Al$_{3}$NiAgIr [P4mm] / PET-OMat-S (machine-learned potential) / Hill shear modulus: 58.99 GPa / VRH Young's modulus: 155.6 GPa / C$_{11}$: 241.5 GPa / C$_{12}$: 96.29 GPa / C$_{13}$: 118.4 GPa / C$_{33}$: 159.7 GPa
Al$_{2}$CuTi [P-6m2] / PET-MAD-S 1.6 (machine-learned potential) / Hill shear modulus: 57.38 GPa / VRH Young's modulus: 144.6 GPa / C$_{11}$: 142.8 GPa / C$_{12}$: 64.22 GPa / C$_{13}$: 72.01 GPa / C$_{33}$: 219.4 GPa
B2 TlMg / PET-OMAD-S (machine-learned potential) / Hill shear modulus: 10.45 GPa / VRH Young's modulus: 28.74 GPa / C$_{11}$: 52.99 GPa / C$_{12}$: 30.88 GPa / C$_{44}$: 10.07 GPa / Poisson's ratio (Hill): 0.375
cooperite (platinous sulfide), external pressure of 3 GPa / DFT-PBEsol / Hill shear modulus: 31.82 GPa / VRH Young's modulus: 89.64 GPa / C$_{11}$: 224.6 GPa / C$_{12}$: 76.40 GPa / C$_{13}$: 156.6 GPa
LiMgPtSn [F-43m] / PET-OMAD-S (machine-learned potential) / Hill shear modulus: 39.11 GPa / VRH Young's modulus: 102.6 GPa / C$_{11}$: 110.9 GPa / C$_{12}$: 80.32 GPa / C$_{44}$: 71.85 GPa / Poisson's ratio (Hill): 0.311
half-Heusler PtScSb / DFT-PBEsol / Hill shear modulus: 59.09 GPa / VRH Young's modulus: 153.3 GPa / C$_{11}$: 190.4 GPa / C$_{12}$: 93.49 GPa / C$_{44}$: 67.47 GPa
Sc3InC [Pm-3m], on the lattice of Ti3InC / PET-OMAD-S (machine-learned potential) / Hill shear modulus: 126.8 GPa / VRH Young's modulus: 317.2 GPa / C$_{11}$: 423.6 GPa / C$_{12}$: 106.2 GPa / C$_{44}$: 109.1 GPa / Poisson's ratio (Hill): 0.251
WC-type tantalum(IV) carbide / PET-OMAD-S (machine-learned potential) / Hill shear modulus: 128.7 GPa / VRH Young's modulus: 333.3 GPa / C$_{11}$: 434.7 GPa / C$_{12}$: 149.7 GPa / C$_{13}$: 172.7 GPa / C$_{33}$: 616.6 GPa; vs observed: TaC (Fm-3m): shear modulus 216 GPa (room-temperature experiment of Brown et al. 1966), Young's modulus 579 GPa
Mg8SnGe3 [Pm-3m] / DFT-PBEsol / Hill shear modulus: 38.10 GPa / VRH Young's modulus: 91.36 GPa / highest zone-center phonon frequency of the computed cell: 326.6 1/cm / ΔH$_{mix}$ relative to Mg$_{2}$Ge (Fm-3m) and Mg$_{2}$Sn (Fm-3m): 11.87 meV atom⁻¹ / Poisson's ratio (Hill): 0.199 / polycrystalline longitudinal sound velocity: 5.563 km s⁻¹
Zn$_{2}$SrAs$_{2}$ [P-3m1], at the lattice parameters of SrZn$_{2}$Sb$_{2}$ / DFT-PBE / Hill shear modulus: 19.10 GPa / VRH Young's modulus: 43.51 GPa / C$_{11}$: 46.67 GPa / C$_{12}$: 3.46 GPa / C$_{13}$: 7.48 GPa / C$_{33}$: 51.18 GPa
WAlC2 [P3m1] / PET-MAD-S 1.6 (machine-learned potential) / Hill shear modulus: 45.19 GPa / VRH Young's modulus: 123.8 GPa / C$_{11}$: 274.9 GPa / C$_{12}$: 159.8 GPa / C$_{13}$: 161.0 GPa / C$_{33}$: 142.3 GPa
zinc-blende BP [F-43m], at 20 GPa / DFT-PBEsol / Hill shear modulus: 185.0 GPa / VRH Young's modulus: 441.7 GPa / C$_{11}$: 430.2 GPa / C$_{12}$: 145.5 GPa / C$_{44}$: 220.5 GPa; vs observed: BP (F-43m) at ambient pressure: shear modulus 136 GPa, Young's modulus 362 GPa (polycrystal, nanoindentation), C12 100 GPa (293 K); BP (zincblende, F-43m) at ambient pressure: C11 315 GPa, C44 160 GPa (298 K, Brillouin scattering)
M'-YTaO4 [P2/c] / DFT-PBEsol / Hill shear modulus: 74.37 GPa / VRH Young's modulus: 192.6 GPa / Poisson's ratio (Hill): 0.295 / polycrystalline longitudinal sound velocity: 5.788 km s⁻¹ / v$_{t}$ (polycrystal): 3.122 km s⁻¹; vs observed: YTaO4 (P2/c): Young's modulus 182 GPa (film, nanoindentation)
rock-salt lithium hydride / DFT-PBEsol / Hill shear modulus: 45.69 GPa / VRH Young's modulus: 97.58 GPa / C$_{11}$: 92.26 GPa / C$_{12}$: 10.33 GPa / C$_{44}$: 49.14 GPa; vs observed: shear modulus 35.6 GPa (polycrystal, 298 K, 7Li isotope, ultrasound), Young's modulus 76 GPa (polycrystal, 298 K, 7Li isotope, ultrasound), C11 63.6 GPa (single crystal, ultrasonic sound velocity), C12 14.76 GPa (single crystal, 298 K, natural Li isotopes, adiabatic), C44 46.2 GPa (NaCl type, single crystal, 298 K, 7Li isotope, ultrasonic)
Cs2ICl [P4/mmm] / DFT-PBE / Hill shear modulus: 8.63 GPa / VRH Young's modulus: 22.11 GPa / Poisson's ratio (Hill): 0.281 / polycrystalline longitudinal sound velocity: 2.590 km s⁻¹ / v$_{t}$ (polycrystal): 1.429 km s⁻¹ / Debye temperature from elastic wave velocities: 136.3 K
AlInN$_{2}$ [P3m1], biaxial ε$_{∥}$ = +0.8%, (0001) plane / DFT-PBEsol / Hill shear modulus: 75.26 GPa / VRH Young's modulus: 194.3 GPa / C$_{11}$: 253.5 GPa / C$_{12}$: 101.2 GPa / C$_{13}$: 93.01 GPa
silicon(IV) selenide [P4$_{1}$2$_{1}$2] / PET-OMAD-S (machine-learned potential) / Hill shear modulus: 16.14 GPa / VRH Young's modulus: 37.20 GPa / C$_{11}$: 52.06 GPa / C$_{12}$: 3.55 GPa / C$_{13}$: 9.64 GPa / C$_{33}$: 21.23 GPa
anatase titanium(IV) oxide [I4$_{1}$/amd] / DFT-PBEsol / Hill shear modulus: 57.14 GPa / VRH Young's modulus: 155.8 GPa / C$_{11}$: 358.2 GPa / C$_{12}$: 153.9 GPa / C$_{13}$: 148.9 GPa; vs observed: TiO2 (phase not stated): Young's modulus 283 GPa (298 K, isotropic average from single-crystal elastic constants); TiO2 (rutile, P42/mnm): shear modulus 110 GPa (298 K)
SiGe [P-3m1], +2.4% uniaxial strain along [0001] / DFT-PBEsol / Hill shear modulus: 52.27 GPa / VRH Young's modulus: 127.1 GPa / C$_{11}$: 155.5 GPa / C$_{12}$: 45.05 GPa / C$_{13}$: 25.05 GPa / C$_{33}$: 168.2 GPa
BiLi$_{6}$Sb [Pmmn], periodic 2/2 multilayer / MACE-MPA-0 (machine-learned potential) / Hill shear modulus: 25.31 GPa / VRH Young's modulus: 59.37 GPa / Poisson's ratio (Hill): 0.173 / polycrystalline longitudinal sound velocity: 3.892 km s⁻¹ / v$_{t}$ (polycrystal): 2.447 km s⁻¹ / Debye temperature from elastic wave velocities: 304.4 K
CuZnY$_{2}$ [Fm-3m] / PET-OMAD-S (machine-learned potential) / Hill shear modulus: 31.62 GPa / VRH Young's modulus: 81.94 GPa / highest zone-center phonon frequency of the computed cell: 160.4 1/cm / ΔH$_{mix}$ relative to YZn (Pm-3m) and YCu (Pm-3m): 12.00 meV atom⁻¹ / Poisson's ratio (Hill): 0.296 / polycrystalline longitudinal sound velocity: 4.240 km s⁻¹
carborundum [P3m1] / PET-OMAD-S (machine-learned potential) / Hill shear modulus: 154.3 GPa / VRH Young's modulus: 368.3 GPa / C$_{11}$: 460.1 GPa / C$_{12}$: 87.44 GPa / C$_{13}$: 54.80 GPa / C$_{33}$: 488.8 GPa; vs observed: SiC (phase not stated): shear modulus 190 GPa (typical value), Young's modulus 440 GPa (ceramic, highly dense)
chalcopyrite lithium aluminum ditelluride / PET-OMAD-S (machine-learned potential) / Hill shear modulus: 11.05 GPa / VRH Young's modulus: 29.39 GPa / C$_{11}$: 38.34 GPa / C$_{12}$: 20.01 GPa / C$_{13}$: 26.47 GPa / C$_{33}$: 38.67 GPa
ferroelectric lithium metaniobate [R3c], external pressure of 16 GPa / PET-OMAD-S (machine-learned potential) / Hill shear modulus: 82.43 GPa / VRH Young's modulus: 212.8 GPa / C$_{11}$: 275.2 GPa / C$_{12}$: 116.2 GPa / C$_{13}$: 117.3 GPa / C$_{33}$: 270.8 GPa; vs observed: LiNbO3 (R3c) at ambient pressure: shear modulus 68 GPa, Young's modulus 170 GPa, C11 196.4 GPa (single crystal, constant electric field, ultrasonic velocity), C12 53 GPa (single crystal); LiNbO3 (trigonal, R3c) at ambient pressure: C13 75 GPa (single crystal, 293 K, ultrasonic), C33 251.7 GPa (single crystal, 293 K, ultrasonic)
altaite (lead monotelluride), external pressure of 3 GPa / DFT (LDA) / Hill shear modulus: 33.45 GPa / VRH Young's modulus: 85.19 GPa / C$_{11}$: 175.8 GPa / C$_{12}$: 6.06 GPa / C$_{44}$: 15.83 GPa; vs observed: PbTe (Fm-3m) at ambient pressure: C44 13.4 GPa (300 K); PbTe (altaite, Fm-3m) at ambient pressure: C12 7.64 GPa (298 K); PbTe (rock salt, Fm-3m) at ambient pressure: shear modulus 21.1 GPa (ultrasonic sound velocity), Young's modulus 54.1 GPa (ultrasonic sound velocity), C11 105.3 GPa (300 K)
InScN$_{2}$ [P4/mmm], +2.4% [001]/[110] shear strain / DFT-PBEsol / Hill shear modulus: 121.0 GPa / VRH Young's modulus: 300.7 GPa / energy difference ΔE with respect to the unstrained lattice: 2.780 meV atom⁻¹ / stress in shear: 3.125 GPa / Poisson's ratio (Hill): 0.243
GeC$_{7}$ [P-43m] / PET-OMAD-S (machine-learned potential) / Hill shear modulus: 300.3 GPa / VRH Young's modulus: 687.7 GPa / highest zone-center phonon frequency of the computed cell: 1220 1/cm / mixing enthalpy (reference states: Ge and C, both in space group Fd-3m): 667.6 meV atom⁻¹ / Poisson's ratio (Hill): 0.145 / Vickers hardness H$_{V}$ from an empirical formula: 45.34 GPa
lithium nitrate [R-3c] / PET-OMAD-S (machine-learned potential) / Hill shear modulus: 31.67 GPa / VRH Young's modulus: 76.32 GPa / C$_{11}$: 109.9 GPa / C$_{12}$: 25.09 GPa / C$_{13}$: 13.31 GPa / C$_{33}$: 74.22 GPa
HgCdSe$_{2}$ [P-4m2] / PET-OMAD-S (machine-learned potential) / Hill shear modulus: 14.52 GPa / VRH Young's modulus: 39.76 GPa / C$_{11}$: 75.66 GPa / C$_{12}$: 31.70 GPa / C$_{13}$: 45.30 GPa / C$_{33}$: 60.45 GPa
Pd$_{5}$Ca [P6/mmm] / PET-OMAD-S (machine-learned potential) / Hill shear modulus: 59.90 GPa / VRH Young's modulus: 156.5 GPa / C$_{11}$: 201.3 GPa / C$_{12}$: 88.50 GPa / C$_{13}$: 96.28 GPa / C$_{33}$: 260.0 GPa
BeZnSeTe [R3m] / DFT-PBEsol / Hill shear modulus: 34.43 GPa / VRH Young's modulus: 87.40 GPa / C$_{11}$: 114.6 GPa / C$_{12}$: 39.22 GPa / C$_{13}$: 33.42 GPa
NaCl-type barium monosulfide / PET-OMAD-S (machine-learned potential) / Hill shear modulus: 23.84 GPa / VRH Young's modulus: 60.74 GPa / C$_{11}$: 100.2 GPa / C$_{12}$: 17.11 GPa / C$_{44}$: 16.15 GPa / Poisson's ratio (Hill): 0.274